[PET-MAD-S 1.6 (machine-learned potential)] MgCu2-type Al2Sc: atomic volume = 17.8 Å³/atom
[PET-OMat-S (machine-learned potential)] BaCrNbO6Pb [F-43m, cubic] (remark: without LO-TO splitting): highest phonon wavenumber at q = 0 (without LO–TO splitting) = 762 cm⁻¹
[SevenNet-0 (machine-learned potential)] CoRh [P-3m1, trigonal], uniaxially strained by +0.5% along [11-20]: atomic volume = 12.8 Å³/atom
[rSCAN] Al6AsP5 [P3m1, trigonal]: calculated direct gap Eg,dir = 2.609 eV
[HSE06] As2GaIn3P2 [R3m, rhombohedral]: calculated energy band gap = 0.61 eV
[PBE] zinc-blende AlSb, +3% (111) biaxial strain: atomic volume = 31.5 Å³/atom; vs experiment: unstrained AlSb (F-43m): volume = 28.86 Å³/atom (diffraction)
[PBE+D3(BJ)] Ge5P6Si [Cm, monoclinic]: minimum first-shell distance around Ge = 2.357 Å, distance from germanium to the furthest atom in its first coordination sphere = 2.481 Å
[PET-OMat-S (machine-learned potential)] Al2AsP [Cm, monoclinic] (remark: without LO-TO splitting): highest phonon wavenumber at q = 0 (without LO–TO splitting) = 424 cm⁻¹
[PBE] Co2RuTa [P4/mmm, tetragonal]: K0 = 256 GPa
[PBEsol] Ni8GeSi7 [Cm], -1.6% biaxial strain in the (001) plane: calculated energy band gap = 0.00 eV
[PBEsol] Co2Ni2Pt [R-3m, rhombohedral], +0.8% (0001) biaxial strain: atomic volume = 11.8 Å³/atom
[PBE] spinel Co3S4, applied [110]–[001] shear of +2.4%: calculated energy band gap = 0.00 eV
[r2SCAN] Al2CoNi [P2_1, monoclinic], at a pressure of 3 GPa: a = 4.540 Å, b lattice parameter = 4.534 Å, length of lattice vector c = 4.547 Å, volumetric mass density = 6.089 g/cm^3, mean NN distance = 2.363 Å, minimum first-shell distance around Al = 2.347 Å
[HSE06] BaHfO6SrTi [Pmm2, orthorhombic]: calculated energy band gap = 4.06 eV
[PBEsol] F6FeRb3 [I4/mmm, tetragonal]: largest atomic spin magnetic moment = 4.149 μB
[PBE+D3(BJ)] MoSe4W [P-6m2, hexagonal], +0.8% (0001) biaxial strain: atomic volume = 20.1 Å³/atom
[PBEsol] gamma-N5P3, +2.4% (001) biaxial strain: hole effective mass (harmonic mean over directions) = 0.936 m0, strain energy = 17.28 meV/atom, average in-plane stress (tensile positive) = 12.21 GPa
[PBEsol] cubic perovskite BaO3Ti, uniaxially strained by +1% along [110]: calculated energy band gap = 1.73 eV; vs experiment: unstrained BaO3Ti (Pm-3m): band gap = 3.41 eV (thermal gap from high-temperature equilibrium conductivity (above 600 C), conductivity minimum vs PO2)
[PBEsol] HfSi4Zr [F222, orthorhombic] (remark: doubtful: it includes the strain energy of another functional's geometry): formation energy from the elements = -0.64 eV/atom
[PBEsol] Sb2Se5Sn2 [Cm, monoclinic], +2.4% biaxial strain in (001), no Poisson relaxation: mean NN distance = 2.756 Å, minimum first-shell distance around Se = 2.709 Å, distance from selenium to the furthest atom in its first coordination sphere = 3.256 Å
[GW (G0W0 from PBE)] AlGa3P4 [Cm, monoclinic]: calculated energy band gap = 2.16 eV
[PBE] GeN2OSi [Cc, monoclinic], +0.5% (100) biaxial strain: strain energy = 0.376 meV/atom, average in-plane stress (tensile positive) = 1.152 GPa
[HSE06] Ge2Si [P3m1, trigonal]: calculated energy band gap = 0.68 eV
[PBE] AlCo4InMn2 [R-3m, rhombohedral]: atomic volume = 12.5 Å³/atom